First-principles data

With DFT-PBEsol, we obtain for La2O2Sr2Te3 [C2/m] (remark: without LO-TO splitting) a maximum zone-center phonon frequency (no LO-TO splitting) of 527 cm-1.
Calculations on PtSnTe6Zr [Cm] with rVV10 (remark: without LO-TO splitting) yield a maximum zone-center phonon frequency (no LO-TO splitting) of 208 cm-1.
Calculations on InNSc2 [R-3m] with hybrid DFT (HSE06) (remark: without LO-TO splitting) yield a maximum zone-center phonon frequency (no LO-TO splitting) of 460 cm-1.
Calculations on F6KNaTi [P312] (+1% biaxial strain in the (10-10) plane) with DFT (r2SCAN) (remark: without LO-TO splitting) yield a maximum zone-center phonon frequency (no LO-TO splitting) of 594 cm-1.
With hybrid DFT (HSE06), we obtain for Cu2S2SiTe2Zn [C2] (remark: without LO-TO splitting) a maximum zone-center phonon frequency (no LO-TO splitting) of 480 cm-1.
Calculations on CsLiPtF6 [P312] with DFT (r2SCAN) (remark: without LO-TO splitting) yield a maximum zone-center phonon frequency (no LO-TO splitting) of 589 cm-1.
Calculations on InNi5Te [P4/mmm] with DFT-PBEsol (remark: without LO-TO splitting) yield a maximum zone-center phonon frequency (no LO-TO splitting) of 255 cm-1.
Calculations on MgLu3O [Pm-3m] (+3% biaxial strain in the (111) plane, other dimensions held) with DFT-PBEsol (remark: without LO-TO splitting) yield a maximum zone-center phonon frequency (no LO-TO splitting) of 327 cm-1.
With hybrid DFT (HSE06), we obtain for Cu2Al2SeS3 [C2] (+1% uniaxial strain along [010]) (remark: without LO-TO splitting) a maximum zone-center phonon frequency (no LO-TO splitting) of 437 cm-1.
With rVV10, we obtain for Cl [I4/m] (remark: without LO-TO splitting) a maximum zone-center phonon frequency (no LO-TO splitting) of 423 cm-1. As measured, Cl (Cmce) has a highest zone-centre phonon of 540 cm⁻¹ (15 K, Raman spectroscopy).
With DFT (r2SCAN), we obtain for At3Cs2K [P-3m1] (remark: without LO-TO splitting) a maximum zone-center phonon frequency (no LO-TO splitting) of 102 cm-1.
Calculations on NbScW4 [F-43m] with PET-OMAD-S (machine-learned potential) (remark: without LO-TO splitting) yield a maximum zone-center phonon frequency (no LO-TO splitting) of 280 cm-1.
With DFT (r2SCAN), we obtain for scheelite SrWO4 [I41/a] (+0.75% uniaxial strain along [110]) (remark: without LO-TO splitting) a maximum zone-center phonon frequency (no LO-TO splitting) of 932 cm-1. As measured, unstrained SrWO4 (I41/a) has a highest zone-centre phonon of 921 cm⁻¹ (room-temperature Raman scattering).
Calculations on AgBaP3Si2 [P2_1/m] (on the lattice of BaCuSi2P3) with DFT (r2SCAN) (remark: without LO-TO splitting) yield a maximum zone-center phonon frequency (no LO-TO splitting) of 520 cm-1.
Calculations on CSe2 [Cmce] with HSE06+D3 (remark: without LO-TO splitting) yield a maximum zone-center phonon frequency (no LO-TO splitting) of 1336 cm-1.
Calculations on NaIn2GaCl4 [P2/m] with DFT-PBEsol (remark: without LO-TO splitting) yield a maximum zone-center phonon frequency (no LO-TO splitting) of 162 cm-1.
Calculations on Ag2HfSeTe2 [Cmc2_1] with PET-OMat-S (machine-learned potential) (remark: without LO-TO splitting) yield a maximum zone-center phonon frequency (no LO-TO splitting) of 214 cm-1.
With PET-OMat-S (machine-learned potential), we obtain for As2CaFe2 [P-3m1] (remark: not the ground state; without LO-TO splitting) a maximum zone-center phonon frequency (no LO-TO splitting) of 277 cm-1.
Calculations on AlBCu2Se4 [I-4] (-3% uniaxial strain along [001]) with hybrid DFT (HSE06) (remark: without LO-TO splitting) yield a maximum zone-center phonon frequency (no LO-TO splitting) of 577 cm-1.
Calculations on In2RhSc3 [P4/mmm] with HISS (remark: without LO-TO splitting) yield a maximum zone-center phonon frequency (no LO-TO splitting) of 278 cm-1.
Calculations on CaGa2Mg4Sn2Sr [Amm2] with PET-MAD-S 1.6 (machine-learned potential) (remark: without LO-TO splitting) yield a maximum zone-center phonon frequency (no LO-TO splitting) of 263 cm-1.
With DFT-PBEsol, we obtain for Mg4LaAg [P4/mmm] (on the lattice of Mg4ScAg) (remark: without LO-TO splitting) a maximum zone-center phonon frequency (no LO-TO splitting) of 282 cm-1.
With DFT-PBEsol, we obtain for O2Si [I-42d] (+3% uniaxial strain along [110], other dimensions held) (remark: without LO-TO splitting) a maximum zone-center phonon frequency (no LO-TO splitting) of 1113 cm-1. As measured, unstrained O2Si (P42/mnm) has a highest zone-centre phonon of 966.2 cm⁻¹ (Raman).
With MACE-MPA-0 (machine-learned potential), we obtain for MnMoTa8 [P-1] (at 2.5 GPa) (remark: without LO-TO splitting) a maximum zone-center phonon frequency (no LO-TO splitting) of 235 cm-1.
Calculations on ordered SiS0.5Te1.5 [Cm] with rVV10 (remark: without LO-TO splitting) yield a maximum zone-center phonon frequency (no LO-TO splitting) of 484 cm-1.
With hybrid DFT (HSE06), we obtain for Nb2O6Pb [C2/m] (remark: without LO-TO splitting) a maximum zone-center phonon frequency (no LO-TO splitting) of 860 cm-1.
With DFT (r2SCAN), we obtain for Cs2O5P2S [Imm2] (+2% biaxial strain in the (001) plane, other dimensions held) (remark: without LO-TO splitting) a maximum zone-center phonon frequency (no LO-TO splitting) of 1253 cm-1.
With PET-OMat-S (machine-learned potential), we obtain for Ag3BiTe4 [I4/mmm] (remark: without LO-TO splitting) a maximum zone-center phonon frequency (no LO-TO splitting) of 136 cm-1.
Calculations on RuCu [Amm2] with DFT-PBEsol (remark: without LO-TO splitting) yield a maximum zone-center phonon frequency (no LO-TO splitting) of 259 cm-1.
With PET-OMAD-S (machine-learned potential), we obtain for Hf2N3Ti [Immm] (remark: without LO-TO splitting) a maximum zone-center phonon frequency (no LO-TO splitting) of 591 cm-1.
With DFT (r2SCAN), we obtain for CaCl4CsRb [I4mm] (remark: without LO-TO splitting) a maximum zone-center phonon frequency (no LO-TO splitting) of 292 cm-1.
Calculations on AlPt4Ti [Cmmm] (+3% biaxial strain in the (001) plane) with PET-MAD-S 1.6 (machine-learned potential) (remark: without LO-TO splitting) yield a maximum zone-center phonon frequency (no LO-TO splitting) of 364 cm-1.